Calculated properties

PbZnS2 (R-3m) | PET-MAD-S 1.6 (machine-learned potential) | lowest q = 0 optical phonon frequency ν_opt (minus sign if imaginary) -30.42 cm-1
WMo2 (P-3m1), (0001) in-plane biaxial strain of +3.6% | EAM (force field) | lowest q = 0 optical phonon frequency ν_opt (minus sign if imaginary) 145.9 cm-1
Al2AsSb (R3m), (0001) in-plane biaxial strain of +1.5% | LDA | lowest q = 0 optical phonon frequency ν_opt (minus sign if imaginary) 57.31 cm-1
NaCuHg (P-6m2) | PBE | lowest q = 0 optical phonon frequency ν_opt (minus sign if imaginary) 60.78 cm-1
MgZnO2 (Pmn21), uniaxial [001] strain of -2.4%, laterally clamped | rigid-ion Morse (force field) | lowest q = 0 optical phonon frequency ν_opt (minus sign if imaginary) 66.13 cm-1
LaScO3 (P3m1), under 3 GPa | PBEsol | lowest q = 0 optical phonon frequency ν_opt (minus sign if imaginary) 140.3 cm-1 | mean electronic dielectric constant ε∞ 5.124 | orientationally averaged refractive index in the long-wavelength limit 2.264 | birefringence Δn (ne − no) -0.055 [experimental value: LaScO3 (Pnma): refractive index = 2.11 (film, ellipsometry at 400 nm)]
La2HgSnO6 (R-3) | SevenNet-l3i5 (machine-learned potential) | lowest q = 0 optical phonon frequency ν_opt (minus sign if imaginary) 56.40 cm-1
MgSiN2 (R3m) | r2SCAN | lowest q = 0 optical phonon frequency ν_opt (minus sign if imaginary) 214.0 cm-1